Task: estimate the PBE result for monoclinic lithium zirconate (C2/c).
Answer: cell volume per atom 10.4 A^3/atom

Task: estimate the SevenNet-l3i5 (machine-learned potential) result for Ti2OS2 (P-6m2).
Answer: cell volume per atom 15.7 A^3/atom

As measured, Fe (Im-3m) has a volume of 11.78 Å³/atom (298 K, diffraction).
Q: What does PBE give for bcc iron (Im-3m)?
A: The cell volume per atom is 11.4 A^3/atom.

In experiments on FeBr2 (P-3m1), the volume is 25.63 Å³/atom (293 K, diffraction).
Q: What does rev-vdW-DF2 give for CdI2-type iron(II) bromide?
A: The cell volume per atom is 24.2 A^3/atom.

Task: estimate the r2SCAN result for SrMgC2O6 (Pmc2_1).
Answer: cell volume per atom 11.2 A^3/atom

Task: estimate the r2SCAN result for InAlAsSb (P3m1).
Answer: cell volume per atom 28.9 A^3/atom

Task: estimate the r2SCAN result for Ba3SrZr2Sn2O12 (I4mm).
Answer: cell volume per atom 14.3 A^3/atom

Q: What does PBEsol give for AlGaMgO4 (Imma)?
A: The cell volume per atom is 10.0 A^3/atom.

Q: What does PBEsol give for lithium indium telluride (P3m1)?
A: The cell volume per atom is 32.0 A^3/atom.

Task: estimate the PBE result for Y2Pt2BiSb (R3m).
Answer: cell volume per atom 24.8 A^3/atom

Experimentally, MgF2 (P42/mnm) has a volume of 10.88 Å³/atom (diffraction).
Q: What does PET-MAD-S 1.6 (machine-learned potential) give for fluorite MgF2 (Fm-3m)?
A: The cell volume per atom is 9.9 A^3/atom.

Task: estimate the PBE+D3(BJ) result for YCl (R-3m).
Answer: cell volume per atom 27.4 A^3/atom